Computed values

Calculations on HfZr4S3Se7 [P3m1] (+1% uniaxial strain along [11-20]) with r²SCAN+D3(BJ) yield a lattice constant a of 3.750 Å, a lattice constant c of 30.34 Å, a density of 5.328 g/cm³, a mean distance to the nearest neighbour of 2.632 Å, a shortest distance from Hf to its first shell of neighbours of 2.663 Å and a longest distance from Hf to its first shell of neighbours of 2.672 Å.
Calculations on hexagonal Li₃Sb [P6₃/mmc, No. 194] with hybrid DFT (HSE06) yield a lattice constant a of 4.656 Å, a lattice constant c of 8.290 Å, a density of 3.042 g/cm³ and a mean distance to the nearest neighbour of 2.690 Å. Experimentally, it has a = 4.71 Å (Na3As type, high-temperature phase) and a density of 2.96 g/cm³ (α, Na3As type, high-temperature modification).
With hybrid DFT (HSE06), we obtain for CoPt₃O₆ [Cmmm, No. 65] (remark: not the ground state) a lattice constant a of 7.058 Å, a lattice constant b of 9.901 Å, a lattice constant c of 3.156 Å, a density of 11.15 g/cm³, a mean distance to the nearest neighbour of 2.004 Å and a shortest distance from O to its first shell of neighbours of 1.965 Å.
Calculations on rhombohedral BiAlO₃ [R3c, No. 161] (under biaxial strain of +1.6% in the (112̄0) plane) with DFT (r2SCAN) yield a lattice constant a of 5.428 Å, a lattice constant c of 13.57 Å, a density of 8.265 g/cm³, a mean distance to the nearest neighbour of 1.951 Å, a shortest distance from Al to its first shell of neighbours of 1.870 Å and a longest distance from Al to its first shell of neighbours of 2.028 Å. In experiments on unstrained BiAlO3 (R3c), a = 5.375, c = 13.391 Å (powder). In experiments on unstrained BiAlO3 (perovskite, R3c), the density is 8.201 g/cm³ (from unit-cell volume).
Calculations on VPt3 [Fmmm] with DFT (r2SCAN) yield a lattice constant a of 5.459 Å, a lattice constant b of 5.461 Å, a lattice constant c of 7.905 Å, a density of 17.93 g/cm³, a mean distance to the nearest neighbour of 2.729 Å and a mean distance from V to its 12 nearest neighbours of 2.752 Å.
With hybrid DFT (HSE06), we obtain for Mg₂C₃ [C2/m, No. 12] (ε_[001] = +2.4%, uniaxial) a lattice constant a of 4.744 Å, a lattice constant b of 4.647 Å, a lattice constant c of 5.129 Å, a density of 2.579 g/cm³, a mean distance to the nearest neighbour of 1.690 Å and a shortest distance from C to its first shell of neighbours of 1.320 Å. In experiments on Mg2C3 (C2/m), a = 4.831, b = 4.7 Å (synchrotron powder X-ray diffraction, on the paper's own axes). In experiments on unstrained Mg2C3 (β, monoclinic, C2/m), the density is 2.58 g/cm³.
With DFT (r2SCAN), we obtain for InGaAl₄P₆ [P3m1, No. 156] (under biaxial strain of -1% in the (0001) plane) a lattice constant a of 3.880 Å, a lattice constant c of 19.33 Å, a density of 3.152 g/cm³, a mean distance to the nearest neighbour of 2.374 Å, a shortest distance from In to its first shell of neighbours of 2.469 Å and a longest distance from In to its first shell of neighbours of 2.545 Å.
With hybrid DFT (HSE06), we obtain for AgCuGa₂O₄ [P6̄m2, No. 187] (under biaxial strain of -2.4% in the (0001) plane) a lattice constant a of 2.918 Å, a lattice constant c of 12.00 Å, a density of 7.035 g/cm³, a mean distance to the nearest neighbour of 1.944 Å, a shortest distance from Ga to its first shell of neighbours of 1.971 Å and a longest distance from Ga to its first shell of neighbours of 1.972 Å.
Calculations on Sn₃Si₂Ge [Imm2, No. 44] (under biaxial strain of -1% in the (001) plane) with hybrid DFT (HSE06) yield a lattice constant a of 4.232 Å, a lattice constant b of 12.60 Å, a lattice constant c of 6.101 Å, a density of 4.949 g/cm³, a mean distance to the nearest neighbour of 2.502 Å and a shortest distance from Si to its first shell of neighbours of 2.400 Å.
With DFT (r2SCAN), we obtain for Ca₂Ni₂Ga [C2/m, No. 12] a lattice constant a of 6.702 Å, a lattice constant b of 8.912 Å, a lattice constant c of 4.051 Å, a density of 4.602 g/cm³, a mean distance to the nearest neighbour of 2.638 Å and a mean distance from Ni to its 10 nearest neighbours of 2.817 Å.
Calculations on In₅GaP₄Sb₂ [C222, No. 21] with hybrid DFT (HSE06) yield a lattice constant a of 6.037 Å, a lattice constant b of 18.12 Å, a lattice constant c of 6.037 Å, a density of 5.084 g/cm³, a mean distance to the nearest neighbour of 2.549 Å and a shortest distance from In to its first shell of neighbours of 2.574 Å.
Calculations on KAcSeTe [R3m, No. 160] with DFT (r2SCAN) yield a lattice constant a of 4.706 Å, a lattice constant c of 23.82 Å, a density of 5.154 g/cm³ and a mean distance to the nearest neighbour of 3.276 Å.